First-principles data

## Sr2NdFeO5 (space group Ima2)
r2SCAN+U results
weight fraction released as O2 in the first step: 5.3 %

## Mg(OH)2 (space group Pmc2_1)
r2SCAN+rVV10 results
cell volume per atom: 8.0 Å3/atom
experimental value: Mg(OH)2 (P-3m1): volume 8.15 Å³/atom (diffraction)

## KAs (space group P212121)
DFT-PBE results
cell volume per atom: 32.7 Å3/atom
experimental value: volume 31.13 Å³/atom (293 K, diffraction)

## KPO3 (space group R3m)
DFT-r2SCAN results
optical dielectric constant calculated with r2SCAN: 2.20

## LiB3O5 (space group P1)
the learned potential PET-MAD, at its own relaxed structure and not DFT's results
atomic volume predicted by a machine-learning interatomic potential: 8.80 Å3/atom
E_f (MLIP): -2.598 eV per atom
ΔE above competing phases (ML potential): 72 meV atom⁻¹
experimental value: Li2B6O10 (Pna21): formation enthalpy -1113.7 kcal/mol (polycrystal, 298 K, solution calorimetry); LiB3O5 (Pna21): volume 8.91 Å³/atom (273 K, diffraction)

## K2PoI6 (space group P42/m)
r2SCAN+rVV10 results
theoretical lowest direct bandgap: 2.39 eV

## LuBi2O4I (space group P4/mmm)
DFT-HSE06 results
cell volume per atom: 18.1 Å3/atom
experimental value: volume 17.89 Å³/atom (diffraction)

## BaPdSn3 (space group I4mm)
DFT-r2SCAN results
enthalpy of formation: -0.67 eV per atom